When AlN2Y [P3m1, No. 156] (-1% biaxial strain in the (0001) plane) is calculated with GW (G0W0@PBEsol), the calculated minimum direct band gap is 3.633 eV.
When antifluorite rubidium selenide [Fm-3m, No. 225] (+0.75% biaxial strain in the (001) plane) is calculated with WC, the calculated minimum direct band gap is 2.101 eV.
Measurements on Na3Sb (hexagonal, P63/mmc) find a band gap of 1.1 eV (n-type photocathode). When cubic sodium antimonide is calculated with HSE06 hybrid DFT, the calculated minimum direct band gap is 1.145 eV.
In experiments on unstrained ZnS (2H, P63mc), the band gap is 3.91 eV (2 K, gap at Gamma). When hexagonal zinc sulfide (+3% biaxial strain in the (0001) plane) is calculated with r2SCAN+D3(BJ), the calculated minimum direct band gap is 2.667 eV.
We ran r2SCAN+D3(BJ) on Be2CaP2 [P-3m1, No. 164] (on the lattice of CaBe2As2) and found that its calculated minimum direct band gap is 1.949 eV.
We ran GGA-PBE on perovskite cesium cadmium fluoride and found that its calculated minimum direct band gap is 4.160 eV.
When CaP2Zn2 [P-3m1, No. 164] is calculated with GGA-PBEsol, the calculated minimum direct band gap is 1.019 eV.
In experiments on CdS (P63mc), the band gap is 2.4 eV (bulk). When wurtzite cadmium sulfide [P63mc, No. 186] is calculated with PBE+D3, the calculated minimum direct band gap is 1.224 eV.
Experiment gives CaSe (Fm-3m) a smallest direct gap of 4.9 eV (at an unstated temperature). When rock-salt CaSe [Fm-3m] is calculated with GGA-PBEsol, the calculated minimum direct band gap is 2.841 eV.
As measured, unstrained SiC (cubic, F-43m) has a smallest direct gap of 6.0 eV (300 K). When 2H-silicon carbide [P63mc, No. 186] (+3% biaxial strain in the (0001) plane, other dimensions held) is calculated with HSE06@PBE, the calculated minimum direct band gap is 4.671 eV.
We ran GGA-PBEsol on GaN2Sc [R3m, No. 160] and found that its calculated minimum direct band gap is 2.301 eV.
We ran B3LYP on alpha-GeTe [R3m] (+1% biaxial strain in the (0001) plane) and found that its calculated minimum direct band gap is 1.582 eV.
When CdS2TeZn2 [P3m1, No. 156] is calculated with HSE06 hybrid DFT, the calculated minimum direct band gap is 1.240 eV.
Measurements on LiI (Fm-3m) find a band gap of 6.1 eV (rock salt, mostly low-temperature values). We ran GLLB-SC on cubic lithium iodide and found that its calculated minimum direct band gap is 7.054 eV.
When Al3P2Sb [I-4m2] (+1.6% biaxial strain in the (001) plane) is calculated with GW (G0W0@PBE), the calculated minimum direct band gap is 1.898 eV.
When SiSn [P-6m2, No. 187] is calculated with HSE06 hybrid DFT, the calculated minimum direct band gap is 0.736 eV.